First-principles data

Crystal, Symmetry, System, Method, Remark, Result, lab value
OsNbSb, No. 216, -, mTASK, -, "computed direct gap E_g,dir 2.156 eV", -
Sr2Ba2P2O, No. 139, -1% biaxial strain in the (001) plane, PBEsol, without LO-TO splitting, ω_max(Γ) 361 cm⁻¹, -
Ti2Ru2CN, No. 6, -, PBEsol, doubtful: it relaxed to a cell whose proportions differ from the given one's by over 8%, electron-phonon resistivity at 300 K 114.9 μΩ·cm, -
IrNb4, No. 87, -, r2SCAN, -, density of states within about 0.2 eV of the Fermi energy 0.595 states/eV per atom, -
RuTa3, No. 223, -, WC, -, density of states within about 0.2 eV of the Fermi energy 0.646 states/eV per atom, -
In2Al4P3As3, P3m1, -, r2SCAN, -, effective mass of electrons 0.33 m_e, -
Al3AuNi4, No. 123, -, HSE06, doubtful: it includes the strain energy of another functional's geometry, ΔH_f -0.53 eV/atom, -
Mg4RhAg, P4/mmm, -, PBEsol, -, cell volume per atom 17.8 Å3/atom, -
Sb4AlNAs4, No. 82, "+1% uniaxial strain along [110], other dimensions held", r2SCAN, -, density of states within about 0.2 eV of the Fermi energy 0.070 states/eV per atom; strain energy 0.445 meV atom⁻¹; uniaxial tensile stress (negative in compression) 0.577 GPa, -
PtRh2Ru, No. 119, -, rev-vdW-DF2, -, cell volume per atom 14.2 Å3/atom, -
KAuSe2, P4/mbm, -1% biaxial strain in the (100) plane, PBEsol, without LO-TO splitting, ω_max(Γ) 229 cm⁻¹, unstrained KAuSe2 (P4/mbm): highest zone-centre phonon 231 cm⁻¹ (far-infrared absorption)
Ga2FeMn, No. 225, -, r2SCAN, -, cell volume per atom 13.5 Å3/atom, -
Sn2ZnMgAs4, No. 82, -, PBEsol, -, Hill-averaged shear modulus G_H 25.93 GPa; E_VRH 67.35 GPa; elastic constant C11 76.86 GPa; elastic constant C12 44.70 GPa; elastic constant C13 44.45 GPa; elastic constant C33 80.76 GPa, -
ordered Sc0.5In0.5N, No. 156, -, HSE06, -, computed band gap 2.44 eV, -
Al2CS, I-42d, -, PET-OMat-S+D3(BJ) (machine-learned potential), -, Hill-averaged shear modulus G_H 68.67 GPa; E_VRH 172.4 GPa; elastic constant C11 179.3 GPa; elastic constant C12 82.76 GPa; elastic constant C13 90.91 GPa; elastic constant C33 170.5 GPa, -
rock-salt CaO, Fm-3m, -, PBEsol, without LO-TO splitting, ω_max(Γ) 273 cm⁻¹, highest zone-centre phonon 295 cm⁻¹ (infrared dielectric response)